Computed values

Compound  Symmetry  System  experiment  Theory  Result
BaZrSe₃  No. 140  -  -  AM05  theoretical smallest direct gap 0.740 eV
Pb₂Cd₄Se₃Te₃  No. 8  P = 1.5 GPa  -  PBEsol+D3(BJ)  theoretical smallest direct gap 1.014 eV
MgZnTe₂  No. 31  +3% [100] uniaxial strain, lateral dimensions fixed  -  hybrid DFT (HSE06)  theoretical smallest direct gap 2.420 eV; energy relative to the unstrained cell 5.606 meV/atom; uniaxial stress, positive in tension 1.942 GPa
MgCdSTe  R3m  -  -  hybrid DFT (HSE06)  theoretical smallest direct gap 1.214 eV
orthorhombic SiS₂  No. 72  ε_[001] = -1%, uniaxial  -  SOGGA  theoretical smallest direct gap 3.280 eV
Ca4TiN4  P-1  -3% uniaxial strain along [001]  -  r2SCANh  theoretical smallest direct gap 2.693 eV
SnSeO  P31  -0.5% biaxial strain in the (0001) plane  -  DFT (r2SCAN)  theoretical smallest direct gap 1.741 eV
Ge₂H₁₂B₂N₂  No. 14  P = 2 GPa  -  MS-PBEl  theoretical smallest direct gap 4.097 eV
C6H4S4  P21/c  at 1.5 GPa  -  r2SCAN+D3(BJ)  theoretical smallest direct gap 1.227 eV
CsKInBi  No. 160  P = 1.5 GPa  -  DFT (PBEsol)  theoretical smallest direct gap 0.819 eV
C4H8N12Se6  P21/c  -  -  HSEsol+SOC  theoretical smallest direct gap 0.248 eV
KHCl₂  No. 11  -  -  vdW-DF-cx  theoretical smallest direct gap 5.703 eV
CrRuP  No. 62  P = 7.5 GPa  -  LMBJ  theoretical smallest direct gap 0.418 eV
C₈H₇NS₂  No. 4  -  -  DFT (LDA)  theoretical smallest direct gap 1.186 eV
TiCl2  Fmm2  +1% biaxial strain in the (010) plane  -  HSE06+D3  theoretical smallest direct gap 1.529 eV; energy relative to the unstrained cell 1.548 meV/atom; mean in-plane stress, positive in tension 1.779 GPa
MgLi₂SiTe₄  No. 121  -  -  DFT (PBEsol)  theoretical smallest direct gap 1.467 eV
PbCd₂S₃  No. 156  -  -  PBEsol+D3  theoretical smallest direct gap 1.343 eV
BiSnPS₆  No. 146  -  -  hybrid DFT (HSE06)  theoretical smallest direct gap 1.647 eV
Rb₃CoH₆  No. 225  -  -  hybrid DFT (HSE06)  theoretical smallest direct gap 4.467 eV; median energy of the optical transitions 8.318 eV
Sn2GeS3  C2/c  -  -  TASK  theoretical smallest direct gap 0.181 eV
Mg₂ZnHgSe₄  No. 8  +2% [100] uniaxial strain, lateral dimensions fixed  -  hybrid DFT (HSE06)  theoretical smallest direct gap 1.866 eV; energy relative to the unstrained cell 2.836 meV/atom; uniaxial stress, positive in tension 1.739 GPa
KAuPSe₃  No. 12  ε_[100] = +2.4%, uniaxial  unstrained KAuPSe3 (C2/m): band gap = 1.93 eV (powder, 295 K, diffuse reflectance absorption edge)  DFT (LDA)  theoretical smallest direct gap 0.991 eV
W₂TiS₅Te  No. 8  -  -  Hartree-Fock  theoretical smallest direct gap 5.803 eV
Rb2SCl4Br2  I4/mmm  -  -  DFT (LDA)  theoretical smallest direct gap 2.153 eV